Simulation summary

1. Fe1 H3 O3 [R3c, rhombohedral]: r²SCAN+U formation energy -1.29 eV atom⁻¹ [expt.: Fe1 H3 O3 (amorphous): formation enthalpy -1.219 eV/atom (298 K)]
2. Heusler Rh2MnSn [Fm-3m]: r²SCAN+rVV10 volume per atom 15.1 Å³ per atom [expt.: volume 15.27 Å³/atom (diffraction)]
3. CsCdSb [P-6m2]: r²SCAN+rVV10 ρ 5.12 g cm⁻³, energy relative to the most stable decomposition products 20 meV per atom, E_coh 2.15 eV atom⁻¹
4. LiCuFe2Te2S2 [P2221]: r2SCAN volume per atom 22.6 Å³ per atom
5. C1 Mn2 N2 S1 [P6̄m2, hexagonal]: r2SCAN ρ 3.76 g cm⁻³, energy relative to the most stable decomposition products 46 meV per atom, E_coh 4.97 eV atom⁻¹
6. O4 Sc1 Ta1 [Cmmm, orthorhombic]: r2SCAN computed band-gap energy 3.11 eV
7. S2 Se1 [C2, monoclinic], ISPIN = 1: PBE ρ 2.37 g cm⁻³, E_coh 2.86 eV atom⁻¹
8. Li4MgTe3 [P-43m]: HSE06 computed band-gap energy 0.60 eV
9. Be2 H6 Mg1 [C2, monoclinic]: HSE06 formation energy -0.11 eV atom⁻¹
10. W1 Zn1 Zr1 [P4̄m2, tetragonal]: PBE ρ 10.57 g cm⁻³, E_coh 5.35 eV atom⁻¹, total DOS at the Fermi energy 0.82 per eV per atom
11. Ba2 Ru3 Zn14 [R3̄m, rhombohedral]: r2SCAN computed band-gap energy 0.00 eV
12. Cl3 K1 Ti1 [C2/m, monoclinic]: r²SCAN+U+rVV10 volume per atom 25.4 Å³ per atom